La6Fe9Al5 in I4/mcm
functional: DFT-r2SCAN
average volume per atom: 20.7 Å³ per atom

CdIn4P4S in R3m, no. 160
functional: DFT-HSE06
average volume per atom: 25.7 Å³ per atom

CaRu6P4 in P-6m2, no. 187
functional: DFT-r2SCAN
average volume per atom: 13.9 Å³ per atom

Cd4Te3Se in Pmm2
functional: DFT-r2SCAN
average volume per atom: 33.5 Å³ per atom

TlTiWO5F in Ima2, no. 46
functional: HSEsol
average volume per atom: 14.8 Å³ per atom

O3-NaScO2 in R-3m, no. 166
functional: r2SCAN+rVV10
average volume per atom: 11.5 Å³ per atom
experiment: volume = 11.77 Å³/atom (diffraction)

Pt7Cu in Fm-3m, no. 225
functional: DFT-r2SCAN
average volume per atom: 14.9 Å³ per atom
experiment: volume = 14.77 Å³/atom (diffraction)

Ba2ZnTeO6 in R-3m
functional: DFT-HSE06
average volume per atom: 14.1 Å³ per atom

Ba5V5O14 in P-3m1
functional: DFT-r2SCAN
average volume per atom: 14.5 Å³ per atom

Sr5B4TeO14 in P4/mnc, no. 128
functional: DFT-HSE06
average volume per atom: 12.7 Å³ per atom
experiment: volume = 12.52 Å³/atom (293 K, diffraction)

Mg3Rh3Sb in R-3m, no. 166
functional: DFT-r2SCAN
average volume per atom: 17.1 Å³ per atom

Laves phase KBi2
functional: r2SCAN+rVV10
average volume per atom: 35.3 Å³ per atom

NaLi3SiO4 in I4/m, no. 87
functional: DFT-r2SCAN
average volume per atom: 10.0 Å³ per atom
experiment: NaLi3SiO4 (I41/a): volume = 10.20 Å³/atom (293 K, diffraction)

Cr2UO6 in P-31m, no. 162
functional: r2SCAN+U
average volume per atom: 11.1 Å³ per atom
experiment: volume = 11.07 Å³/atom (diffraction)

ReGa3 in P42/mnm, no. 136
functional: r2SCAN+rVV10
average volume per atom: 18.2 Å³ per atom

Ti3Re2Cu in P4/mmm
functional: DFT-r2SCAN
average volume per atom: 14.9 Å³ per atom

wolframite-type magnesium tungstate
functional: DFT-HSE06
average volume per atom: 10.9 Å³ per atom
experiment: volume = 11.00 Å³/atom (diffraction)

CrB in Cmcm
functional: DFT-r2SCAN
average volume per atom: 8.3 Å³ per atom
experiment: volume = 8.50 Å³/atom (diffraction)

Ag2HgSnTeS3 in Cm, no. 8
functional: r2SCAN+rVV10
average volume per atom: 26.1 Å³ per atom

In2CrTe4 in P-3m1, no. 164
functional: optB86b-vdW
average volume per atom: 32.7 Å³ per atom

Sc5AsSe4 in Immm, no. 71
functional: DFT-PBEsol
average volume per atom: 19.7 Å³ per atom

K2ZnCl2F2 in I4/mmm, no. 139
functional: r2SCAN+rVV10
average volume per atom: 19.1 Å³ per atom

AgBi5Nb4O18 in Cm, no. 8
functional: DFT-HSE06
average volume per atom: 13.8 Å³ per atom

Li4Mn3O7 in P-1, no. 2
functional: r2SCAN+U
average volume per atom: 8.9 Å³ per atom

LiNd(SO4)2 in P-1, no. 2
functional: DFT-r2SCAN
average volume per atom: 12.5 Å³ per atom

Be32Se31Br in P-43m, no. 215
functional: DFT-r2SCAN
average volume per atom: 17.3 Å³ per atom

Sc2GaAs in Cmcm, no. 63
functional: r2SCAN+rVV10
average volume per atom: 20.2 Å³ per atom

Ag2GaAlTe4 in I-4
functional: r2SCAN+rVV10
average volume per atom: 30.2 Å³ per atom

A-site-ordered perovskite DyCu3Mn4O12
functional: DFT-r2SCAN
average volume per atom: 9.4 Å³ per atom

ZrVAl in Amm2, no. 38
functional: DFT-r2SCAN
average volume per atom: 17.6 Å³ per atom

BaCa2Sn2O7 in Cmc21, no. 36
functional: DFT-r2SCAN
average volume per atom: 13.9 Å³ per atom

LuSc15In16S48 in P1, no. 1
functional: HSE06+D3
average volume per atom: 22.4 Å³ per atom